{"formula": "reedmergnerite (NaSi3BO8)", "xc": "revPBE", "volume [Å3/atom]": 12, "measured": "volume 11.33 Å³/atom (diffraction)"}
{"formula": "covellite CuS", "sg": "P63/mmc", "xc": "r²SCAN", "volume [Å3/atom]": 17, "measured": "volume 16.97 Å³/atom (diffraction)"}
{"formula": "disodium metasilicate", "sg": "#36", "xc": "B3LYP", "volume [Å3/atom]": 13, "measured": "volume 12.58 Å³/atom (diffraction)"}
{"formula": "Ba", "sg": "Im-3m", "xc": "LAK", "volume [Å3/atom]": 69, "measured": "volume 62.50 Å³/atom (5 K, diffraction)"}